Computed values

| compound | symmetry | system | expt. | theory | remark | result |
|---|---|---|---|---|---|---|
| GeSb2Se2Te2 | R-3m | Bi substituting for Se, 1 in 8 | - | GGA-PBEsol | - | average DOS within approximately ±0.4 eV of the Fermi level 0.379 states/eV per atom |
| ZnSiPAs | R3m | (11-20) surface, 5.8 Å film | - | GGA-PBE | - | E_surf 0.41 J m⁻² |
| AlB2P2As | #44 | (010)-oriented surface, 6.9 Å film | - | GGA-PBEsol | - | E_vac − EF 4.83 eV |
| Hf2ZrMoPb2 | #12 | Va_Zr[0] center, 36-atom cell, from the pure elements | - | r²SCAN | - | formation enthalpy 2.55 eV |
| MgO | - | (110)-oriented surface, 16.4 Å film | MgO (Fm-3m): mean surface energy 1.2 J/m² (298 K) | GGA-PBEsol | - | E_surf 2.33 J m⁻² |
| Hf2TiSe6 | #12 | two-dimensional structure, 1 layer | - | PBE+D3(BJ) | - | cleaving energy 0.46 J m⁻² |
| CoNi3Si8 | Pm-3m | Au substituting for Ni, 1 in 6 | - | r²SCAN | doubtful: it includes the strain energy of another functional's geometry | energy of substitution 2.91 eV |
| GeZrO4 | Cmmm | (100) surface, 9.9 Å film | - | GGA-PBEsol | - | E_vac − E_VBM 7.56 eV |
| SnGeSi8 | #8 | - | - | GGA-PBE | doubtful: the gap is so narrow that the bands may be crossed or inverted | calculated Eg 0.03 eV |
| SnSiC2 | #156 | Sb_Sn center (site 1 of 3), 1 in 9 | - | LDA | doubtful: it includes the strain energy of another functional's geometry | energy of substitution 1.42 eV |
| SiO2 | #33 | (010)-oriented surface, 7.1 Å film | bulk SiO2 (P42/mnm): optical gap 8.75 eV (single crystal, 290 K, optical absorption threshold) | GGA-PBE | - | calculated smallest valence-to-conduction band gap at the same k-point 4.313 eV |
| 1T-PtSe2 | - | two-dimensional structure, 5 layers | - | PBE+D3(BJ) | - | mean nearest-neighbour distance 2.523 angstrom; z_max − z_min of the atomic positions 22.05 angstrom; average layer spacing d_avg 4.863 angstrom |